TiNbCAs [P6_3mc] / HSE12+SOC / calculated energy gap 0.00 eV
Sr6SnGeNF [F-43m] / evGW0@r²SCAN / calculated energy gap 0.43 eV
wolframite-type nickel tungstate, ε_biax = +0.75% in the (010) plane / SCAN+rVV10 (remark: not the ground state) / calculated energy gap 1.93 eV [measured: unstrained NiWO4 (monoclinic wolframite, P2/c): band gap 3.0 eV (powder, 300 K, optical absorption)]
Y4Cu3Ir [Im-3m] / optB88-vdW / calculated energy gap 0.00 eV
ceria (CeO2) [Fm-3m], +3% shear deformation between [001] and [110] / r²SCAN+D3(BJ) / calculated energy gap 2.22 eV [measured: unstrained CeO2 (Fm-3m): band gap 3.2 eV (approximate value)]
InPS4 [I-4], +0.5% strain applied along the [001] axis / DD-RSH-CAM / calculated energy gap 4.00 eV [measured: unstrained InPS4 (I-4): band gap 3.44 eV]
Ga5In3P8 [P3m1] / r²SCANh / calculated energy gap 1.58 eV
GeSiC2 [P-6m2] / PBEsol+D3(BJ) / calculated energy gap 1.55 eV
MoPt [P4/mmm] / HSE / calculated energy gap 0.00 eV
BeCd3Te4 [I-42m] / HSE / calculated energy gap 2.00 eV
HfTiN2O [I4mm] / HSE / calculated energy gap 2.15 eV
MnCoAl [P4/nmm] / rMS-RPBEl / calculated energy gap 0.00 eV
Pd4Ag [R-3m] / WC / calculated energy gap 0.00 eV
ZnAlBO4 [I-4], (001) in-plane biaxial strain of +1.6%, no out-of-plane cell relaxation / r²SCAN / calculated energy gap 4.50 eV
GaAl5Sb6 [P-4m2] / r²SCAN+rVV10 / calculated energy gap 1.24 eV
Al2BAs3 [P3m1], +1% strain applied along the [0001] axis / HSE / calculated energy gap 1.22 eV
Te2As2S [R-3m] / HSE06+D3(BJ) / calculated energy gap 0.92 eV
SnGe5Si2 [I-4] / HISS / calculated energy gap 1.05 eV
Sn5S4Te [C2/m] / GGA-PBEsol / calculated energy gap 0.00 eV
Ti2GeN [R-3m] / HISS / calculated energy gap 0.00 eV
WAl [P4/nmm] / GW (G0W0 from PBE) / calculated energy gap 0.00 eV
TaB2 (tantalum diboride) [Pmmn] / rev-vdW-DF2 / calculated energy gap 0.00 eV [measured: TaB2 (phase not stated): band gap 0 eV (metallic, no gap)]
In3AlP3Sb [R3m] / WC / calculated energy gap 0.00 eV
ZnZrBi [P4/nmm] / HSE / calculated energy gap 0.00 eV
Zr2RuZn [P4/mmm], at the lattice parameters of Ti2RuZn / r²SCAN / calculated energy gap 0.00 eV
K2LiInF6 [Fm-3m] / revTPSS / calculated energy gap 5.84 eV
RhSn2 [Fm-3m], (001) in-plane biaxial strain of +2%, no out-of-plane cell relaxation / WC / calculated energy gap 0.00 eV [measured: unstrained RhSn2 (C16, I4/mcm): band gap 0 eV (a metal, no gap)]
NbW [Fd-3m] / HSE / calculated energy gap 0.00 eV
LiLuNiSn [F-43m] / HSE / calculated energy gap 0.51 eV
Bi3SbIn4O12 [Pm] / r²SCAN+D4 / calculated energy gap 2.70 eV
Sr2SSe [R3m] / OFR2 / calculated energy gap 2.49 eV
FrInTe2 [P6_3/mmc] / r²SCANh / calculated energy gap 1.22 eV